First-principles data

Q: What does r2SCAN give for KCuZrSe3 in Cmcm?
A: The volume is 24.3 Å³ per atom.

Q: What does r2SCAN give for the (11-21) surface of Ca3Au2In3 in P-62m?
A: The adsorption energy of whole CH4 in r2SCAN is -0.17 eV.

Task: estimate the r2SCAN result for La₃ScO₆ in R3̄, #148.
Answer: electronic permittivity by r2SCAN 4.10

Q: What does r2SCAN+rVV10 give for BaTe₂F₁₀ in C2/c, #15?
A: The energy of formation is -2.80 eV per atom.

Q: What does r2SCAN give for TiCoNi2 in Amm2?
A: The elongation of the equilibrium shape is 1, the flatness of the equilibrium shape is 1.04, the mean surface energy of the equilibrium shape is 2.59 J/m², the formation energy of a 5 nm particle is -0.114 eV per atom and the sphericity of the equilibrium shape is 0.96.

Experimentally, Ba3GeO (Pnma) has an optical gap of 0.58 eV (at an unstated temperature, by diffuse reflectance, on a polycrystal).
Q: What does HSE06 give for orthorhombic antiperovskite Ba₃GeO?
A: The calculated least direct gap is 0.58 eV and the calculated band gap with spin-orbit coupling is 0.57 eV.

Q: What does the study of adsorption in HSE06+D4 (starting from r2SCAN's structures) give for a (1 1 0)-oriented surface of In₂SiS in I4̄2d, #122?
A: The adsorption energy of CO by HSE06+D4 is -0.68 eV.

Q: What does HSEsol give for Pb₁₁CdSn₄Te₁₆ in Cm, #8 (nonmagnetic calculation)?
A: The energy of formation is -0.39 eV per atom.